DFT results

Pd2Se3 (R-3m), P = 3 GPa | r2SCAN+rVV10 | volume: 18.3 Å³ per atom
Mg2LaTaO6 (R-3), at 5 GPa | r²SCAN | volume: 12.5 Å³ per atom
BaAs2O4 (R-3m) | HSE06+D3 | volume: 17.0 Å³ per atom
UPt2P2 (P4/nmm) | HSE | volume: 17.1 Å³ per atom
Pd9Ni2Te (P4/mmm) | GGA-PBEsol | volume: 14.6 Å³ per atom
Au4CuGa (Cmmm) | r2SCAN+rVV10 | volume: 15.9 Å³ per atom
Al2SiO (I-42d) | BEEF-vdW | volume: 15.9 Å³ per atom
Mg4La2PtCd (Amm2) | PET-OMAD-S (machine-learned potential) | volume: 24.3 Å³ per atom
MgZrPt4Ga2 (Amm2), +1% biaxial strain parallel to (001) | PET-OMAD-S (machine-learned potential) | volume: 16.3 Å³ per atom
Sn4Cd2Se3Te3 (P2/m), P = 2 GPa | PET-OMat-S (machine-learned potential) | volume: 27.8 Å³ per atom
Pb4CdS3Se2 (I4/mmm) | r²SCAN | volume: 27.0 Å³ per atom
Sn3Ge7Si2 (Cm) | PET-OMat-S (machine-learned potential) | volume: 26.2 Å³ per atom
NaAuF4 (P4/mmm) | r²SCAN | volume: 19.0 Å³ per atom [experiment: NaAuF4 (I4/mcm): volume = 13.90 Å³/atom (diffraction)]
GaNCl (C2/m) | DFT-LDA | volume: 21.5 Å³ per atom
BaSrSnS4 (I4mm) | GGA-PBEsol | volume: 26.3 Å³ per atom
HfSiO4 (I41/amd), +1% biaxial strain in the (001) plane | r2SCAN-L | volume: 10.9 Å³ per atom [experiment: unstrained HfSiO4 (I41/amd): volume = 10.73 Å³/atom (diffraction)]
VRuNiPt (Pmmm) | GGA-PBEsol | volume: 12.8 Å³ per atom
Ac2HfN2S2 (I4/mmm), +1.5% uniaxial strain parallel to [001] | SevenNet-l3i5+D3(BJ) (machine-learned potential) | volume: 19.5 Å³ per atom
TaMo15 (Pm-3m) | HSE12 | volume: 15.5 Å³ per atom
Ta2WCo5 (Pmmm) | GGA-PBEsol | volume: 12.4 Å³ per atom
In4Al3NAs6 (R3m) | GGA-PBEsol | volume: 24.0 Å³ per atom
CrMoFe2As4 (Pm) | GGA-PBEsol | volume: 14.1 Å³ per atom
Pb2GeO4 (lead orthogermanate) (I4/mmm), P = 16 GPa | GGA-PBEsol | volume: 12.2 Å³ per atom
Mg5Pt6Al (Immm) | HSE | volume: 15.2 Å³ per atom
TiAu6Ag (C2/m) | optPBE-vdW | volume: 17.9 Å³ per atom
RbKNaAs (P63mc) | LC-ωPBE | volume: 33.4 Å³ per atom
RuCoNi2Si8 (R-3m), P = 9 GPa | GGA-PBEsol | volume: 12.7 Å³ per atom
ordered Mg0.5Cd0.5Se (P-4m2) | r²SCAN | volume: 27.5 Å³ per atom
Sn2Pb3Si3 (Amm2), -1.5% biaxial strain parallel to (001) | r²SCAN | volume: 30.8 Å³ per atom
Ga4As3F3 (Cm) | SevenNet-0 (machine-learned potential) | volume: 20.0 Å³ per atom
Ag4Al3GaTe8 (Cm), -3% uniaxial strain parallel to [001] | GGA-PBEsol | volume: 29.9 Å³ per atom
CsCl-type thallous bromide | GGA-PBEsol | volume: 30.0 Å³ per atom [experiment: volume = 31.52 Å³/atom (diffraction)]